Simulation summary

Calculations on GdPdBi (space group F-43m) with vdW-DF2 yield a K_0 of 59 GPa. With SCAN, we obtain for 2H-SnS2 (space group P-3m1) a K_0 of 30 GPa. Measurements on SnS2 (P-3m1) find a bulk modulus of 29 GPa (berndtite, single crystal, linear P-V fit to 5 GPa, static compression). Calculations on L12 ZrRh3 (space group Pm-3m) with vdW-DF3-opt2 yield a K_0 of 227 GPa. Calculations on GdVO4 (space group I41/amd) with DFT (PBEsol) yield a K_0 of 132 GPa. Measurements on it find a bulk modulus of 114.6 GPa (powder, ultrasonic measurements). Calculations on BaMgF4 (space group Cmc21) with BEEF-vdW, Reuss's bound, as under hydrostatic pressure yield a K_0 of 53 GPa. As measured, BaMgF4 (Cmc21) has a bulk modulus of 60.65 GPa (orthorhombic, 293 K, adiabatic, Hill average of single-crystal constants, ultrasonic pulse). Calculations on LiN3 (space group C2/m) with PBE+D3 yield a K_0 of 39 GPa. Experimentally, it has a bulk modulus of 19.1 GPa (equation of state). Calculations on CrAs (space group Pnma) with vdW-DF-cx yield a K_0 of 99 GPa. Calculations on delafossite CoPdO2 (space group R-3m) with BLYP yield a K_0 of 181 GPa. Experiment gives it a bulk modulus of 224 GPa (3-layer polytype, powder, high-pressure XRD to 10 GPa). With B3LYP, we obtain for bcc Mo a K_0 of 265 GPa. As measured, Mo (Im-3m) has a bulk modulus of 273 GPa (bcc). Calculations on chromite (FeCr2O4) with revPBE+D3 (remark: D3 may have made this false) yield a K_0 of 182 GPa. Measurements on FeCr2O4 (Fd-3m) find a bulk modulus of 203.3 GPa (chromite, spinel, single crystal, 298 K, adiabatic). Calculations on perovskite CaSnO3 with r2SCAN+D4 yield a K_0 of 169 GPa. In experiments on it, the bulk modulus is 167.2 GPa (powder, ultrasonic interferometry). With DFT (PBE), we obtain for NbSe3 (space group P21/m) a K_0 of 17 GPa. With r2SCAN+D4, we obtain for Cr2AlC MAX phase (space group P63/mmc) a K_0 of 171 GPa. Experiment gives it a bulk modulus of 138 GPa (sound velocities). With PBE+D3, we obtain for hcp Gd a K_0 of 37 GPa. Experiment gives it a bulk modulus of 38 GPa (ultrasonic wave). With AM05, we obtain for AlSb (space group F-43m) a K_0 of 53 GPa. In the lab, it shows a bulk modulus of 59.2 GPa. Calculations on pyrite-type NiS2 with DFT-LDA yield a K_0 of 138 GPa. Experimentally, NiS2 (Pa-3) has a bulk modulus of 109 GPa (vaesite, linear P-V fit to 4 GPa, static compression). Calculations on AlB2-type ZrB2 with r2SCANh yield a K_0 of 248 GPa. Measurements on it find a bulk modulus of 218 GPa. With r2SCAN+D4, we obtain for BaB6 (space group Pm-3m) a K_0 of 152 GPa. Calculations on normal spinel MgAl2O4 with PBE+D3 yield a K_0 of 189 GPa. As measured, it has a bulk modulus of 197.9 GPa (spinel, 298 K, adiabatic, from single-crystal constants). Calculations on ZrB12 (space group Fm-3m) with revPBE yield a K_0 of 227 GPa. Experiment gives it a bulk modulus of 234 GPa (from elastic constants measured at low temperature). Calculations on MnSiO3 clinopyroxene with MS2, Reuss's bound, as under hydrostatic pressure yield a K_0 of 82 GPa. As measured, MnSiO3 (P21/c) has a bulk modulus of 102 GPa (clinopyroxene P21/c). Calculations on C16 Zr2Ni (space group I4/mcm) with revTPSS yield a K_0 of 130 GPa. Experimentally, it has a bulk modulus of 119 GPa (CuAl2 type (C16), extrapolated to 0 K). With DFT (PBE), we obtain for NaLiHSiB3O8 (space group P21/c) a K_0 of 53 GPa. Calculations on CeVO4 (space group I41/amd) with r2SCANh yield a K_0 of 121 GPa. In the lab, it shows a bulk modulus of 118.9 GPa (zircon, high-pressure powder XRD). Calculations on CsCl-type CsI (space group Pm-3m) with LAK yield a K_0 of 15 GPa. Experiment gives CsI (Pm-3m) a bulk modulus of 12.5 GPa (CsCl type, 300 K, adiabatic, from measured single-crystal constants, ultrasonic pulse). Calculations on zinc-blende ZnSe (space group F-43m) with rVV10 yield a K_0 of 57 GPa. In the lab, it shows a bulk modulus of 60 GPa (zincblende). Calculations on chalcopyrite CuGaTe2 with rev-vdW-DF2 yield a K_0 of 50 GPa. When CuGaTe2 (I-42d) is measured, the bulk modulus is 44 GPa (chalcopyrite). Calculations on hcp Tc (space group P63/mmc) with BEEF-vdW yield a K_0 of 288 GPa. In the lab, it shows a bulk modulus of 281 GPa. With r2SCAN0, we obtain for cubic perovskite CsPbCl3 a K_0 of 25 GPa. When it is measured, the bulk modulus is 20.5 GPa (cubic perovskite, single crystal, 323 K, adiabatic, Hill average from single-crystal elastic constants, ultrasonic pulse). Calculations on zinc-blende InP (space group F-43m) with optB88-vdW yield a K_0 of 60 GPa. Measurements on InP (F-43m) find a bulk modulus of 72.5 GPa. Calculations on CdI2-type CoBr2 with r2SCANh yield a K_0 of 17 GPa. Measurements on CoBr2 (P-3m1) find a bulk modulus of 24.9 GPa. Calculations on W5B21 (space group P63/m) with r2SCANh yield a K_0 of 301 GPa.